First-principles data

PBEsol predicts that Mo1 N2 Ti1 (P63/mmc, hexagonal) (+1% (0001) biaxial strain) has an average volume per atom of 9.8 A^3/atom.

PBEsol gives C4 Fe3 Ru1 (R3, rhombohedral) a theoretical E_g (direct) of 0.475 eV.

PBEsol gives La1 O6 Sc2 Y1 (R32, rhombohedral) a m_e* of 0.85 m₀.

PBE predicts that Ge1 O6 Si2 (C2, monoclinic) (uniaxially strained by +0.5% along [010]) has an average volume per atom of 13.7 A^3/atom.

r2SCAN predicts that a sheet of S6 Sn1 Ti1 Zr1 has an electron affinity (EA) of 5.95 eV.

PW91 gives ThCr2Si2-type BaNi2As2 (pressurized to 16 GPa) a total DOS at the Fermi energy of 0.534 states/eV per atom.

PBE predicts that HoCr6Al6 (Immm) has an a of 5.043 Å, a lattice constant b of 8.669 Å and a c-axis length of 8.793 Å.

MACE-MPA-0+D3(BJ) (machine-learned potential) predicts that Al4PAsSb2 (Cm) (remark: without LO-TO splitting) has a highest optical phonon frequency at Γ of 415 cm⁻¹.

PET-MAD-S 1.6 (machine-learned potential) gives frohbergite (FeTe2) an average volume per atom of 21.2 A^3/atom. In experiments on it, the volume is 21.44 Å³/atom (diffraction).

MACE-MPA-0 (machine-learned potential) predicts that Ag1 Te2 Y1 (P-421m, tetragonal) (uniaxially strained by +1% along [110]) has an average volume per atom of 30.1 A^3/atom.

PET-OMat-S (machine-learned potential) predicts that Co3 Fe4 Pd1 (P4/mmm, tetragonal) has a lowest zone-centre optic mode frequency (negative when imaginary) of 93.97 cm⁻¹.

HSE06 predicts that ordered K0.5Rb1.5NiO2 (Amm2, orthorhombic) (+2.4% equibiaxial strain in (001), other strain components zero) (remark: doubtful: it includes the strain energy of another functional's geometry) has an energy difference ΔE with respect to the unstrained lattice of 7.337 meV atom⁻¹.

PBE predicts that a sheet of ordered In0.5Ga0.5S (+0.5% uniaxial strain along the shortest lattice vector) (remark: doubtful) has a hole effective mass (harmonic mean over directions) of 3.431 m₀.

PBE predicts that SnSi7C8 (P3m1) has a hole effective mass (harmonic mean over directions) of 0.617 m₀.

PBEsol gives FeCrSi2 (P21) (-1.5% uniaxial strain along [100]) a longest Si–neighbour distance in the first coordination sphere of 2.825 Å and a mean lateral strain ε_lat of 0.411 %.

HSE06@PBE predicts that ordered Ge0.5Si0.5O2 (P2, monoclinic) (-1.5% [001] uniaxial strain, lateral dimensions fixed) has a theoretical band gap of 6.40 eV.